crystal, symmetry, system, method, remark, calculated lowest direct band-gap energy E_dir [eV], expt.
Li1 Rb1 Te2 Zn1, "I-4m2, tetragonal", -, DD-RSH-CAM, -, 2.949, -
zinc telluride (ZnTe), "Pnma, orthorhombic", at 1 GPa, HSE06, -, 2.396, ZnTe (F-43m) at ambient pressure: band gap = 2.26 eV
calcium metavanadate (CaV2O6), "C2/m, monoclinic", +2.4% biaxial strain in the (001) plane, DD-r2SCANH, -, 5.533, -
CaAg2SnSSe3, P1, -, PBEsol, doubtful: the gap is so narrow that the bands may be crossed or inverted, 0.375, -